Computed values

| crystal | symmetry | case | functional | remark | computed E_gap [eV] | experiment |
|---|---|---|---|---|---|---|
| Ti5Pt4NiGe5 | R3m | - | HSE06 | - | 1.2 | - |
| Zr4Ir4Si3Ge | Pm | uniaxial strain ε = -4.5% along [100] | rev-vdW-DF2 | - | 0.0 | - |
| TaTiPtSe6 | Cm | pressurized to 0.5 GPa | HSE06 | - | 0.0 | - |
| C26H10N4 | P-1 | pressurized to 6 GPa | r2SCAN50 | doubtful: the k-mesh, or the interpolation on it, may be too coarse | 2.2 | - |
| Hf2Ti2IrCu | P4/mmm | -3.6% equibiaxial strain in (001), other strain components zero | HSE06 | - | 0.0 | - |
| YCu2As2Te2O4 | I4/mmm | - | SG4 | - | 0.0 | - |
| K2NiPbO4 | P2/m | - | BEEF-vdW | - | 0.6 | - |
| 1T-TiTe2 | P-3m1 | - | HSE06+D3(BJ) | - | 0.0 | band gap = 0 eV (metallic, no gap) |